1. Ti2PbSnO6 (Pmm2): PBE cell volume per atom 20.5 Å^3/atom
2. trigonal Y₂AuAlSe₅ (P3m1): rev-vdW-DF2 a 4.040 Å, lattice constant c 15.65 Å, ρ_calc 5.980 g/cm³, ⟨dNN⟩ 2.709 Å
3. cubic WO₃ (Pm-3m), [001] axis strained uniaxially by +1.6%: PBE0@PBE calculated energy gap 2.78 eV; vs observed: WO3 (P21/c): band gap 2.7 eV (n-type)
4. monoclinic Ag₂As₂S₃Te₃ (Cm): PBEsol ρ_calc 5.689 g/cm³, ⟨dNN⟩ 2.416 Å, a 11.62 Å, unit cell dimension b 7.580 Å, lattice constant c 6.456 Å, β (conventional cell) 119.9 °
5. rutile-type ZrO₂: WC cell volume per atom 12.8 Å^3/atom; vs observed: ZrO2 (P21/c): volume 11.72 Å³/atom (diffraction)
6. orthorhombic AlB₅N₃P₃ (Amm2), pressure: 1.5 GPa: GFN1-xTB (tight binding) D(E) averaged from about 0.4 eV below to about 0.4 eV above EF 0.234 states/eV per atom
7. rhombohedral InGaSbBi (R3m), -1.5% (10-10) biaxial strain: PBEsol lattice constant c 22.07 Å, ρ_calc 6.560 g/cm³, ⟨dNN⟩ 2.734 Å, shortest center-to-vertex distance in the In coordination polyhedron 2.800 Å, distance from In to its farthest first-shell neighbor 2.834 Å, out-of-plane strain ε⊥ for the (10-10) orientation 1.383 %
8. Ni4SiGe3 (Pm): r2SCAN D(E) averaged from about 0.2 eV below to about 0.2 eV above EF 0.293 states/eV per atom
9. spinel CdY₂Se₄ (Fd-3m): r2SCAN compression modulus 58 GPa
10. CsCl-type PdIn: PBEsol cell volume per atom 17.1 Å^3/atom
11. trigonal Ge₂SbAlTe₅ (P3m1): r2SCAN+rVV10 D(E) averaged from about 0.4 eV below to about 0.4 eV above EF 0.172 states/eV per atom
12. orthorhombic Mg₃Zn₄S₃Se₄ (Imm2), -1.5% (001) biaxial strain: vdW-DF-cx electron effective mass m* 0.16 mₑ